According to MN15-L, hexagonal WSe2 (tungsten selenide) (P63mc) has a calculated E_g (direct) of 1.595 eV. In experiments on WSe2 (P63/mmc), the smallest direct gap is 1.62 eV (spectroscopic ellipsometry).
According to v2-sregTM, BeHgGeS4 (I-4) (on the lattice of BeHgGeSe4) has a calculated E_g (direct) of 1.480 eV.
According to rVV10, orthorhombic As4Se3 (Pnma) has a calculated E_g (direct) of 1.078 eV.
At the DSH level, AlN (R3m) (-1.6% uniaxial strain along [0001]) shows a calculated E_g (direct) of 6.450 eV. As measured, AlN (F-43m) has a smallest direct gap of 5.93 eV (film, spectroscopic ellipsometry).